* MgCNi3 (Pm-3m), -2.4% biaxial strain in the (001) plane: SevenNet-0 (machine-learned potential) mean atomic volume 10.9 Å3/atom
* GePd3 (Pm-3m, No. 221): LDA Fermi velocity averaged over the Fermi surface 2.605 10⁵ m/s
* low quartz (O2Si), -1.2% equibiaxial strain in (0001): PBEsol+D3(BJ) (remark: doubtful) harmonic average of the effective mass of holes over crystal directions 3.136 m_e
* Si4SSe7 (C2): SevenNet-l3i5 (machine-learned potential) compression modulus 18 GPa
* GeS2 (Ibam, No. 72), (001) biaxial strain, ε_∥ = +2.4%, ε_⊥ = 0: rVV10 effective mass of electrons 0.65 m_e
* HfLa2O6Zn (Fm-3m, No. 225): MACE-MPA-0 (machine-learned potential) E_f -3.04 eV/atom
* MoOS (P4/nmm, No. 129): PBEsol+U (remark: doubtful: it relaxed to a cell whose proportions differ from the given one's by over 8%) D(E) averaged from about 0.2 eV below to about 0.2 eV above E_F 0.287 states/eV per atom
* MnFePtNi5 (Immm), -1% uniaxial strain along [001]: PBEsol magnetic moment 1.20 μB per atom
* hexagonal O3W (P6/mmm, No. 191), under an applied pressure of 6 GPa: PBEsol length of lattice vector a 7.323 Å, cell parameter along the c axis 3.777 Å, density ρ 6.583 g/cc, mean nearest-neighbour distance 1.890 Å, minimum distance from W to its nearest neighbors 1.889 Å, largest W–ligand distance in the first coordination shell 1.891 Å; vs experimental value: O3W (P21/c) at ambient pressure: density = 7.16 g/cm³ (crystalline, approximate); O3W (P6/mmm) at ambient pressure: a = 7.298, c = 3.899 Å (diffraction)
* GePd6Si2 (P-62c, No. 190): revTPSS (remark: doubtful: it includes the strain energy of another functional's geometry) energy per atom referenced to the P-6 atomic arrangement 4.448 meV atom⁻¹
* BrK2Na2P (P4mm, No. 99): MS2 effective mass of electrons 0.20 m_e
* Pb3Ge2Si (P3m1), at 0.5 GPa: PBE D(E) averaged from about 0.2 eV below to about 0.2 eV above E_F 0.151 states/eV per atom
* GeSb2Te4, sheet, on the lattice of SnSb2Te4: HSE03 E_vac − E_CBM 4.28 eV
* NbS4Sn, 2D sheet: PBEsol lowest zone-center optical phonon frequency (negative if imaginary) -35.35 cm⁻¹
* ZnSO4 (F-43m): PET-OMat-S (machine-learned potential) mean atomic volume 20.2 Å3/atom; vs experimental value: ZnSO4 (Pnma): volume = 11.55 Å³/atom (diffraction)
* Si8C7Ge (P3m1): LDA (VWN) computed energy band gap 0.00 eV
* Al3Mg (Cmmm, No. 65), +1.5% equibiaxial strain in (001): MACE-MPA-0 (machine-learned potential) (remark: without LO-TO splitting) highest-frequency Γ mode without LO–TO splitting 272 cm⁻¹
* LaNaNbO6Ti (F-43m, No. 216): SevenNet-0 (machine-learned potential) E_f -2.85 eV/atom
* BiNb2SbS4 (P-3m1), -0.5% biaxial strain in the (0001) plane: PBE D(E) averaged from about 0.2 eV below to about 0.2 eV above E_F 0.243 states/eV per atom, strain-induced change in total energy 0.793 meV atom⁻¹, average in-plane stress (tensile positive) -1.004 GPa
* BrFeMnP, 2D sheet: rSCAN D(E) averaged from about 0.2 eV below to about 0.2 eV above E_F 0.657 states/eV per atom, spin polarisation in the vicinity of the Fermi level 27.16 %, maximum local spin moment 2.782 μB
* Cd2HgTe3 (P3m1, No. 156), shear strain of +0.75% between the [1-100] and [11-20] directions: Stillinger-Weber (force field) strain-induced change in total energy 0.115 meV atom⁻¹, shearing stress (τ) 0.135 GPa
* wurtzite SeZn (P63mc, No. 186): Stillinger-Weber (force field) VRH shear modulus G 27.08 GPa, Young's modulus (Voigt–Reuss–Hill average) 71.02 GPa, elastic modulus C11 100.5 GPa, elastic modulus C12 45.30 GPa, elastic modulus C13 42.39 GPa, elastic modulus C33 103.2 GPa; vs experimental value: SeZn (F-43m): shear modulus = 28.9 GPa (polycrystal, ultrasonic pulse-echo overlap), Young's modulus = 71 GPa (polycrystal)
* AlGa2In2P5 (R3m, No. 160), -2.4% equibiaxial strain in (0001): PBEsol mean atomic volume 21.5 Å3/atom
* TiWO5 (Amm2), -1.2% biaxial strain in the (001) plane: vdW-DF-C09 strain-induced change in total energy 6.561 meV atom⁻¹, average in-plane stress (tensile positive) -6.819 GPa
* ordered In0.6Al0.4N (Imm2, No. 44): LDA (remark: doubtful: it includes the strain energy of another functional's geometry) E_f -0.76 eV/atom
* Ag2AuIr (Pmm2, No. 25): PBE D(E) averaged from about 0.2 eV below to about 0.2 eV above E_F 0.741 states/eV per atom
* In2SeS, sheet, +3% biaxial strain in its plane: PBE harmonic average of the effective mass of holes over crystal directions 4.963 m_e, strain-induced change in total energy 12.51 meV atom⁻¹, average in-plane stress σ_2D (+ tensile, − compressive) 1.786 N/m
* Zr3TiO8 (Amm2), at 8 GPa: r2SCAN largest O–ligand distance in the first coordination shell 2.074 Å, (V − V_0)/V_0 -4.008 %
* Mg3O8Si2Zn (R-3m, No. 166), +1.6% equibiaxial strain in (0001): PBE length of lattice vector a 5.896 Å, cell parameter along the c axis 13.91 Å, density ρ 3.837 g/cc, mean nearest-neighbour distance 1.805 Å, minimum distance from Si to its nearest neighbors 1.682 Å, largest Si–ligand distance in the first coordination shell 1.689 Å
* BiS2Tl (R-3m, No. 166), under an applied pressure of 1 GPa: r2SCAN temperature of fusion (T_fus) 1118 K; vs experimental value: BiS2Tl (R-3m) at ambient pressure: melting point = 740 °C, or 1013 K
* SiZr (F-43m, No. 216): PBEsol E_f 0.48 eV/atom; vs experimental value: SiZr (phase not stated): formation enthalpy = -35.4 kcal/mol, or -0.768 eV/atom (298 K)
* GaSe, 2D sheet: HSE06@PBE computed energy band gap 2.78 eV